First-principles data

NaBaHgSb (F-43m), on the lattice of NaCaHgSb by HSE06 hybrid DFT → computed band gap 0.97 eV
ScVO4 (P2/c), -2.4% uniaxial strain along [010] by r2SCAN meta-GGA → computed band gap 2.18 eV; vs experiment: unstrained ScVO4 (I41/amd): optical gap = 3.49 eV (77 K, lowest band of the luminescence excitation spectrum)